First-principles data

With r²SCAN, we obtain for Zn4CuSi (P4/mmm) a theoretical density of 6.187 g cm⁻³, an avg. NN distance rNN of 2.466 Å, a length of lattice vector a of 4.056 Å, a cell parameter along the c axis of 5.761 Å and a Zn-site bond length averaged over the 10 nearest neighbours of 2.719 Å.
Calculations on Ta2PtAl3 (R-3m) (on the lattice of Ta2CoAl3) with GGA-PBEsol yield a D(E) averaged from about 0.2 eV below to about 0.2 eV above EF of 0.408 states/eV per atom, a Drude plasma energy ħω_p averaged over directions of 4.014 eV, a basal-plane Drude plasma energy ħω_p of 3.792 eV, a c-axis Drude plasma frequency of 4.423 eV, a mean ρ0 × λ over crystal directions of 15.32 10⁻¹⁶ Ω m² and a basal-plane ρλ of 16.77 10⁻¹⁶ Ω m².
With HSE, we obtain for NiIn2 (I4/mcm) (on the lattice of IrIn2) (remark: without LO-TO splitting) a highest-frequency Γ mode without LO–TO splitting of 176 1/cm.
With r²SCAN, we obtain for Mg2SeTe (R3m) (-3.6% biaxial strain in the (0001) plane, other dimensions held) a strain energy Es of 26.01 meV/atom and a half-trace of the in-plane stress tensor (compression negative) of -4.153 GPa.
Calculations on BaIr3B2 (P6/mmm) with GGA-PBEsol yield a mean atomic volume of 14.0 Å³ per atom.
With r²SCAN+rVV10, we obtain for Lu2SiO5 (C2/c) a calculated lowest direct bandgap of 5.420 eV. In experiments on Lu2SiO5 (monoclinic C2/c), the optical gap is 6.26 eV (single crystal, 298 K, Ce-doped, unoriented plate, linear extrapolation of absorption edge, optical transmission).
With GGA-PBEsol, we obtain for La2Co3Ni (R-3m) a longitudinal wave speed cL in a polycrystal of 3.914 km/s, a transverse elastic wave velocity in the polycrystal of 1.552 km/s and an elastic Debye temperature θD of 210.5 K.
With HSE03, we obtain for PdNiAuIn (Pmmm) (-2% biaxial strain in the (001) plane) a mean atomic volume of 15.3 Å³ per atom.
Calculations on YGe2 (I4/mmm) with PET-OMAD-S (machine-learned potential) yield a mean atomic volume of 21.9 Å³ per atom.
With MACE-MPA-0 (machine-learned potential), we obtain for LaPdGeN (P4/nmm) (remark: without LO-TO splitting) a highest-frequency Γ mode without LO–TO splitting of 522 1/cm.
With r²SCAN, we obtain for K2SrSnTe4 (I-42m) (-0.75% uniaxial strain along [100]) (remark: doubtful) a static dielectric constant of 10.4.
Calculations on MgSc4C2S (P-6m2) with GGA-PBEsol yield a ΔHf of -0.90 eV/atom.
With TM, we obtain for Lu2O2S (P-3m1) a calculated lowest direct bandgap of 3.063 eV. Measurements on it find an optical gap of 4.48 eV (at an unstated temperature, by diffuse reflectance, on a powder).
Calculations on Co8N (Fm-3m) with HSE (remark: doubtful: the run may have ended in a false, metastable or unconverged electronic or spin state) yield a mean atomic volume of 10.8 Å³ per atom.
With LDA, we obtain for BiSb3STe5 (R3m) a ΔHf of -0.16 eV/atom.
With r²SCAN+D3(BJ), we obtain for HfSn2S6 (R-3) (at 0.5 GPa) a mean atomic volume of 22.7 Å³ per atom.
Calculations on ScNiMg (P-62m) with r²SCAN yield a D(E) averaged from about 0.2 eV below to about 0.2 eV above EF of 0.824 states/eV per atom.
Calculations on Ca2Pd4SiGeAs2 (Amm2) with BEEF-vdW yield a D(E) averaged from about 0.2 eV below to about 0.2 eV above EF of 0.450 states/eV per atom.
With r²SCAN+D3(BJ), we obtain for A15 V3Ir (+1.2% biaxial strain in the (111) plane) a D(E) averaged from about 0.2 eV below to about 0.2 eV above EF of 0.520 states/eV per atom, a strain energy Es of 5.055 meV/atom and a half-trace of the in-plane stress tensor (compression negative) of 5.026 GPa.
With PET-OMat-S (machine-learned potential), we obtain for MoAlO4 (Cmmm) (remark: doubtful: it relaxed to a cell whose proportions differ from the given one's by over 8%; without LO-TO splitting) a highest-frequency Γ mode without LO–TO splitting of 794 1/cm.
Calculations on Cd2Zn3S3Se2 (Imm2) with MACE-MPA-0+D3(BJ) (machine-learned potential) yield a mean atomic volume of 23.0 Å³ per atom.
With HSEsol, we obtain for Nb2Ru5Ir (Amm2) (on the lattice of V2Ru5Ir) a D(E) averaged from about 0.2 eV below to about 0.2 eV above EF of 0.737 states/eV per atom.
Calculations on Mg2PtAg (P4/mmm) with SevenNet-l3i5 (machine-learned potential) (remark: without LO-TO splitting) yield a highest-frequency Γ mode without LO–TO splitting of 254 1/cm.
With GGA-PBEsol, we obtain for MgScAu2 (P63/mmc) a mean atomic volume of 18.9 Å³ per atom.